Bi₂BrI₅ (space group Cm), 2D form, 4-layer by PBE+D3(BJ) (remark: doubtful) -> electron affinity 4.34 eV
fluorite-type NiSi₂, (1 1 0) slab, 3.8-Å-thick slab by LDA (remark: doubtful: it includes the strain energy of another functional's geometry) -> surface energy 1.66 J/m2
Li2Pt3B (space group P4332) by PBEsol -> volume 12.8 Å³/atom [lab value: volume 12.84 Å³/atom (diffraction)]
SiAl₇ (space group P4/mmm) by r²SCAN (remark: doubtful) -> density of states within about 0.4 eV of the Fermi level 0.353 states/eV per atom
platinum germanide PtGe₂ (space group Pnnm) by CHGNet 0.3.0 (machine-learned potential) -> volume 18.4 Å³/atom [lab value: volume 17.39 Å³/atom (diffraction)]
In (space group I4/mmm), (001) surface, 4.6 Å film by PW91 -> work function 3.94 eV [lab value: In (tetragonal, I4/mmm): work function 4.12 eV]
MgCu4Sn (space group F-43m), neutral Cu vacancy, 24-atom cell by AM05 -> density of states within about 0.4 eV of the Fermi level 0.284 states/eV per atom
hafnium zirconium oxide HfZr₃O₈ (space group P1), neutral V_Zr (site 3 of 3), vs. pure elements, 36 atoms/cell by PET-OMat-S (machine-learned potential) -> formation energy 16.16 eV
Sr2TiMoO6 (space group I4/m), neutral O vacancy (site 1 of 2), 30-atom cell by PBEsol -> mean outward shift of the defect site's first shell of neighbours 0.008 Å, largest shift of a host atom 0.088 Å
molybdenum sulfide MoS₂, 2D form by optB88-vdW -> electron affinity 4.46 eV
ThGa (space group Pnma), neutral Th vacancy (site 2 of 2), 32-atom cell, Ga-rich by r²SCAN -> formation energy 2.19 eV
magnesium zinc cadmium oxide Mg₂Zn₂CdO₅ (space group Cm) by MACE-MPA-0 (machine-learned potential) -> formation energy -1.95 eV/atom